DFT results

MoSSe, two-dimensional structure | hybrid DFT (HSE06) (remark: doubtful) | electron affinity χ: 3.47 eV
CdPbTe2 (R3m, #160), two-dimensional structure, 2 monolayers | DFT (r2SCAN) (remark: doubtful) | electron affinity χ: 4.24 eV
ordered SnS1.25Se0.75 (Pm, #6), two-dimensional structure, 1L | PBE+D3(BJ) (remark: doubtful) | electron affinity χ: 5.20 eV
InBi2SbTe6, two-dimensional structure | DFT (r2SCAN) (remark: doubtful) | electron affinity χ: 4.74 eV
zinc blende silicon carbide, (110)-oriented surface, H-capped slab of thickness 4.6 Å | DFT-PBE | electron affinity χ: 2.52 eV
tantalum pentoxide (C2/m, #12), (001)-oriented surface, d_slab = 10.3 Å | DFT-PBEsol | electron affinity χ: 4.27 eV; vs experiment: Ta2O5 (phase not stated): electron affinity 3.3 eV
GaAlSb2 (R3m), (11-20) surface, 6.6 Å film | revPBE | electron affinity χ: 4.40 eV
WO2F2 (Pmc21), sheet, 2 layers | rev-vdW-DF2 | electron affinity χ: 6.91 eV
tiemannite (mercury selenide), (110)-oriented surface, d_slab = 8.8 Å | r2SCAN+D3(BJ) | electron affinity χ: 4.70 eV
α-germanium selenide (Pnma, #62), two-dimensional structure, 3 monolayers | DFT-PBE | electron affinity χ: 3.57 eV; vs experiment: GeSe (Pnma): electron affinity 4.27 eV (ionisation energy less the band gap)
La2GeBr2 (R-3m, #166), two-dimensional structure, 3 monolayers | PBE0@PBE | electron affinity χ: 3.79 eV
ordered Sn0.5Ge0.5Se (Pmc21, #26), two-dimensional structure, 3 monolayers | DFT (LDA) (remark: doubtful) | electron affinity χ: 3.65 eV
CaCd2As2 (P-3m1), (11-20) surface, 8.9 Å film | BLYP | electron affinity χ: 3.68 eV
cesium tetrabromoaluminate (Pnma, #62), (001)-oriented surface, d_slab = 10.3 Å | HSE06@PBE | electron affinity χ: 2.34 eV
AlGa2SbAs2 (P3m1, #156), (11-20)-oriented surface, d_slab = 8.2 Å | hybrid DFT (HSE06) | electron affinity χ: 3.90 eV
LaCuOSe (P4/nmm), (100) surface, 6.0 Å film | PBE+U+D3 | electron affinity χ: 2.04 eV